Calculated properties

1. Al4P3Bi [R3m, no. 160]: optB88-vdW formation energy -0.47 eV atom⁻¹
2. Ba3LaO4 [C2/m, no. 12]: vdW-DF2 formation energy -3.01 eV atom⁻¹
3. BeS [P63/mmc]: RPA@r2SCAN formation energy -0.82 eV atom⁻¹; vs measured: BeS (F-43m): formation enthalpy -233 kJ/mol (298 K, thermochemical tables)
4. Zn2ScGa3O8 [R-3m, no. 166]: HSE formation energy -2.17 eV atom⁻¹
5. C2BiO3 [C2/m, no. 12]: OFR2 (remark: doubtful: it includes the strain energy of another functional's geometry) formation energy -0.83 eV atom⁻¹
6. RePt5 [Cmmm, no. 65]: vdW-DF (remark: doubtful: it includes the strain energy of another functional's geometry) formation energy 0.03 eV atom⁻¹
7. MoZn2Al [P4/mmm, no. 123]: HSE formation energy -0.08 eV atom⁻¹
8. LaAuZn2Sn [Imm2, no. 44]: HSE (remark: doubtful: it includes the strain energy of another functional's geometry) formation energy -0.58 eV atom⁻¹
9. TaNbPt8 [P4/m]: GGA-PBEsol formation energy -0.55 eV atom⁻¹
10. Mg2NbN3 [Cmcm, no. 63]: GGA-PBEsol formation energy -1.09 eV atom⁻¹
11. Cu2Ag [Fd-3m, no. 227]: SCAN (remark: doubtful: it includes the strain energy of another functional's geometry) formation energy 0.07 eV atom⁻¹
12. GaRhF6 [R-3, no. 148]: PET-MAD-S 1.6+D3(BJ) (machine-learned potential) formation energy -2.35 eV atom⁻¹
13. La4S4TeSe [C2/m]: r²SCAN formation energy -2.35 eV atom⁻¹
14. Cs3Rb5Se4 [Pm, no. 6]: LDA (remark: doubtful: it includes the strain energy of another functional's geometry) formation energy -1.08 eV atom⁻¹
15. Rb2MgC2O6 [R-3m, no. 166]: r²SCAN formation energy -2.05 eV atom⁻¹
16. Ti5Pt3 [P4/mmm, no. 123]: GGA-PBEsol formation energy -0.72 eV atom⁻¹